{"formula": "rhombohedral C2 Mo1 Ta1 W1", "sg": "R3m", "xc": "PBEsol", "K_0 [GPa]": 313}
{"formula": "A15 Mo3Ge", "sg": "Pm-3n", "xc": "r2SCAN", "volume per atom [A^3/atom]": 15.0}
{"formula": "NbTa", "sg": "Pm-3m", "lab value": "Nb0.5Ta0.5 (alloy, Im-3m): Debye temperature = 261 K", "xc": "LDA", "Θ_D (elastic) [K]": 253.7}
{"formula": "tetragonal Al2 Ga1 N3", "sg": "I4/mmm", "case": "-2.25% biaxial strain in the (100) plane, other dimensions held", "xc": "LDA", "remark": "doubtful", "directional harmonic mean hole mass ⟨1/m_h*⟩⁻¹ [m0]": 0.687}
{"formula": "L12 TaCo3", "xc": "PBEsol", "elastic stiffness c44 [GPa]": 190.1, "polycrystalline Poisson's ratio ν (Hill average)": 0.265, "v_L (polycrystal) [km/s]": 6.089, "transverse wave speed c_T in a polycrystalline solid [km/s]": 3.441, "Θ_D (elastic) [K]": 504.3}
{"formula": "wurtzite SiC", "lab value": "volume = 10.34 Å³/atom (diffraction)", "xc": "Vashishta (force field)", "volume per atom [A^3/atom]": 10.2}
{"formula": "SnP3", "sg": "R-3m", "lab value": "volume = 20.65 Å³/atom (diffraction)", "xc": "RPBE", "volume per atom [A^3/atom]": 22.6}
{"formula": "NbRu2Ti", "sg": "Fm-3m", "xc": "WC", "remark": "doubtful", "D(E) averaged from about 0.2 eV below to about 0.2 eV above E_F [states/eV per atom]": 0.956}
{"formula": "Ni3Pb", "sg": "Pm-3m", "xc": "PET-OMAD-S (machine-learned potential)", "Hill shear modulus [GPa]": 60.78, "Hill Young's modulus E_H [GPa]": 162.0, "elastic stiffness c11 [GPa]": 224.8, "elastic stiffness c12 [GPa]": 129.9, "elastic stiffness c44 [GPa]": 71.72, "polycrystalline Poisson's ratio ν (Hill average)": 0.333}
{"formula": "perovskite Ti3AlC", "xc": "PET-OMAD-S (machine-learned potential)", "v_L (polycrystal) [km/s]": 7.965, "transverse wave speed c_T in a polycrystalline solid [km/s]": 4.636, "Θ_D (elastic) [K]": 632.5}
{"formula": "tetragonal C2 Hf1 Nb1", "sg": "P4/mmm", "xc": "LDA", "volume per atom [A^3/atom]": 11.3}
{"formula": "orthorhombic P1 Ta1", "sg": "Fdd2", "xc": "PBE", "volume per atom [A^3/atom]": 15.9}
{"formula": "Sr2NH", "sg": "R-3m", "case": "+2.4% uniaxial strain along [11-20]", "xc": "PBEsol", "calculated band gap E_g [eV]": 1.75}
{"formula": "wurtzite CdS", "case": "at 2 GPa", "lab value": "CdS (P63mc) at ambient pressure: electron mass = 0.21 m_e (average weighted mass)", "xc": "TASK", "CBM effective mass [m0]": 0.22}
{"formula": "trigonal B1 Ga1 N1 P1", "sg": "P3m1", "case": "+2.4% biaxial strain in the (0001) plane", "xc": "MACE-MPA-0+D3(BJ) (machine-learned potential)", "volume per atom [A^3/atom]": 12.2}
{"formula": "hexagonal Cd1 Ge1 La1", "sg": "P6_3mc", "xc": "PBEsol", "D(E) averaged from about 0.2 eV below to about 0.2 eV above E_F [states/eV per atom]": 0.815, "Hill shear modulus [GPa]": 39.92, "Hill Young's modulus E_H [GPa]": 100.1, "elastic stiffness c11 [GPa]": 148.0, "elastic stiffness c12 [GPa]": 47.01, "elastic stiffness c13 [GPa]": 50.37}